DFT results

When BiCd2BF4 [I-42d] is calculated with HSE06, the volume is 26 Å³ per atom.
We ran r2SCAN+rVV10 on CaHgO2 [R-3m] and found that its volume is 17 Å³ per atom.
When BaCr2VO6 [Cmcm] is calculated with r2SCAN+U, the volume is 14 Å³ per atom.
We ran HSE06+D3 on dihydrogen monoxide [C222_1] and found that its volume is 9 Å³ per atom. As measured, it has a volume of 8.13 Å³/atom (diffraction).
We ran PBEsol on Ti4ON4 [I4/m] and found that its volume is 10 Å³ per atom.
We ran r2SCAN+rVV10 on Zn2Sn2As3P [C2] and found that its volume is 24 Å³ per atom.
We ran r2SCAN on BaLa2Hf(BO3)4 [P-1] and found that its volume is 13 Å³ per atom.
When BeB2O4 [I-4] is calculated with r2SCAN, the volume is 7 Å³ per atom.
We ran r2SCAN+rVV10 on Mg3ZnO4 [Pm-3m] and found that its volume is 9 Å³ per atom.
We ran r2SCAN on Pt2SnO6 [Pnnm] and found that its volume is 11 Å³ per atom.
When La4Ti3O12 [R32] is calculated with r2SCANh, the volume is 12 Å³ per atom. As measured, La4Ti3O12 (R-3) has a volume of 12.33 Å³/atom (diffraction).
When SnNbS2 [P6_3/mmc] is calculated with r2SCAN+rVV10, the volume is 21 Å³ per atom. Experimentally, it has a volume of 20.78 Å³/atom (diffraction).
When trilithium tantalate [C2/m] is calculated with PBEsol, the volume is 9 Å³ per atom. Experiment gives Li3TaO4 (C2/c) a volume of 9.43 Å³/atom (293 K, diffraction).
We ran rev-vdW-DF2 on CaWON2 [Pna21] and found that its volume is 12 Å³ per atom.
When 2H-molybdenum(IV) telluride is calculated with r2SCAN+rVV10, the volume is 26 Å³ per atom. In experiments on it, the volume is 24.96 Å³/atom (diffraction).
When InGaTe5 [I-4] is calculated with r2SCAN, the volume is 35 Å³ per atom.
When Sc9CO8 [I4/mmm] is calculated with PBEsol, the volume is 11 Å³ per atom.
We ran PBEsol on CaHfZrN3 [P3m1] and found that its volume is 12 Å³ per atom.
We ran r2SCAN+rVV10 on AlSeBr [P63mc] and found that its volume is 27 Å³ per atom.
When Pt3Si2 [P2_1/m] is calculated with r2SCAN, the volume is 15 Å³ per atom.
When Pd2S [P4/mmm] is calculated with r2SCAN, the volume is 16 Å³ per atom.
We ran r2SCAN on Ni2Pd3 [P-1] and found that its volume is 13 Å³ per atom.
When AgCuMgAlSe4 [I-4] is calculated with r2SCAN+rVV10, the volume is 24 Å³ per atom.
We ran r2SCAN on bismuth scandium oxide [Pnma] and found that its volume is 13 Å³ per atom. Experiment gives BiScO3 (C2) a volume of 13.73 Å³/atom (diffraction).
We ran r2SCAN+U on TlCuO [P2_1/m] and found that its volume is 19 Å³ per atom.
We ran optB86b-vdW on indium sesquiselenide [Cm] and found that its volume is 26 Å³ per atom. When In2Se3 (R-3m) is measured, the volume is 27.85 Å³/atom (diffraction).
We ran HSE06 on CuGeAsS [R3m] and found that its volume is 20 Å³ per atom.
When Cs2SmReN4 [P2_1/m] is calculated with r2SCAN, the volume is 22 Å³ per atom.
We ran r2SCAN on RbPt2Cd3 [P6/mmm] and found that its volume is 25 Å³ per atom.
We ran r2SCAN on YbLu3AlSiO9 [P2_1/c] and found that its volume is 13 Å³ per atom.
We ran r2SCAN+U on Cs3NiO2(O2) [P-1] and found that its volume is 24 Å³ per atom.
When wurtzite gallium(III) antimonide is calculated with r2SCAN+rVV10, the volume is 28 Å³ per atom.